Computed values

rev-vdW-DF2 in VASP run on L12 Al3Sc [Pm-3m] finished: enthalpy of formation = -0.5 eV/atom [experiment: formation enthalpy = -174 kJ/mol (L12 ordered cubic, 300 K)]
r2SCAN+rVV10//rev-vdW-DF2 run on orthorhombic Nb2P [Pmma] (remark: not checked against measurements) finished: enthalpy of formation (from solid Nb and black phosphorus) = -0.9 eV/atom
r2SCAN run on hexagonal MoP [P-6m2] finished: enthalpy of formation = -0.7 eV/atom
r2SCAN+rVV10//rev-vdW-DF2 run on bixbyite Sc2O3 (remark: not checked against measurements; counts from a magnetic state of an element, which rev-vdW-DF2 finds nonmagnetic) finished: enthalpy of formation = -3.9 eV/atom [experiment: formation enthalpy = -1918.8 kJ/mol (298 K)]
rev-vdW-DF2 run on rhombohedral MoF3 [R-3c] (remark: not checked against measurements; has imaginary modes; open d shells are described poorly without a U) finished: enthalpy of formation = -2.3 eV/atom
r2SCAN+rVV10//rev-vdW-DF2 run on gamma-Cu9Al4 finished: enthalpy of formation = -0.2 eV/atom [experiment: formation enthalpy = -294 kJ/mol (298 K)]
rev-vdW-DF2 run on pyrite-type SiP2 [Pa-3] (remark: not checked against measurements) finished: enthalpy of formation (from solid Si and black phosphorus) = -0.1 eV/atom
RPBE//rev-vdW-DF2 run on triclinic MoOCl4 [P-1] (remark: not checked against measurements; has imaginary modes) finished: enthalpy of formation (from solid Mo and O₂ gas and Cl₂ gas) = -1.0 eV/atom